[DFT-HSE06] LiNaSi2C4 in P3m1: calculated band gap = 2.24 eV
[DFT-HSE06] Y2Sr2P3H in R-3m: calculated band gap = 0.66 eV
[r²SCAN+rVV10] Ti3Te4 in C2/m: calculated band gap = 0.00 eV
[r²SCANh] ScLaH6 in R-3: calculated band gap = 1.73 eV
[DFT-HSE06] SnZrHfSrO6 in R3: calculated band gap = 4.17 eV
[DFT-HSE06] Sn2MgCaP4 in I-4: calculated band gap = 1.94 eV
[DFT-HSE06] MgCuYS3 in Cmcm: calculated band gap = 2.09 eV
[DD-r²SCANH with spin-orbit coupling] AcI3 (actinium iodide) in P6_3/m: calculated band gap = 4.11 eV
[DFT-r2SCAN] AlInPd2 in Fm-3m: calculated band gap = 0.00 eV
[DFT-r2SCAN] Ga2Au2Ba in I4/mmm: calculated band gap = 0.00 eV
[DFT-HSE06] MgMn2As2 in P-3m1: calculated band gap = 1.58 eV
[DFT-HSE06] Sr3CoN3 in P63/m: calculated band gap = 1.14 eV
[DFT-HSE06] GaAgGeSe4 in I-4: calculated band gap = 2.29 eV; vs lab value: Ag0.5Ga0.5Ge0.5Se2 (alloy, I-42d): band gap 2.01 eV (UV-Vis diffuse reflectance)
[DFT-r2SCAN] BaPb2F6 in Immm: calculated band gap = 4.95 eV
[r²SCAN+rVV10] Cs2ZnBr4 (cesium tetrabromozincate) in Pnma: calculated band gap = 4.47 eV
[DFT-HSE06] HgLiCO3 in P-1: calculated band gap = 3.60 eV